compound; space group; system; method; volume [Å³/atom]; experiment
rhombohedral Li₂NbAsO₆; R3̄; -; r²SCAN+D3(BJ)-ATM; 9.5; -
Lu2In; P63/mmc; -; SevenNet-0 (machine-learned potential); 26.6; -
cubic Ga₃AlSb₄; P4̄3m; -; PBEsol+SOC; 28.8; -
monoclinic ZnIn₂S₂Se₂; C2; -; HSE; 26.2; -
tetragonal Ca₂Mn₃As₂O₂; I4̄m2; -; HSE; 16.9; -
tetragonal NbTe₄ (niobium tetratelluride); P4/mcc; -; optPBE-vdW; 30.7; volume = 28.88 Å³/atom (diffraction)
tetragonal ZrTa₂N; P4/nmm; -; vdW-DF2; 16.4; -
monoclinic Zn₂HgSeTe₂; Cm; -; HSE; 28.9; -
Pb7Sn3; C2/m; -2% biaxial strain in the (001) plane; GGA-PBEsol; 28.6; -
tetragonal LaRhGe; P4/nmm; -; PET-OMat-S (machine-learned potential); 22.0; -
monoclinic La₆As₃P; Cm; -; HISS; 33.5; -
tetragonal Cu₂GaAlTe₄; I4̄2m; -; r²SCAN; 27.3; -
rhombohedral RbK₂LaBr₆; R3; -; MS0; 42.1; -
hexagonal Hf₄SiC₂As; P6̄m2; -; vdW-DF2; 16.7; -
tetragonal BaAlGaTe₄; P4̄2m; -; MACE-MPA-0 (machine-learned potential); 37.0; -
BaAl2Te4; I422; -; GGA-PBEsol; 33.9; BaAl2Te4 (P4/nbm): volume = 34.77 Å³/atom (diffraction)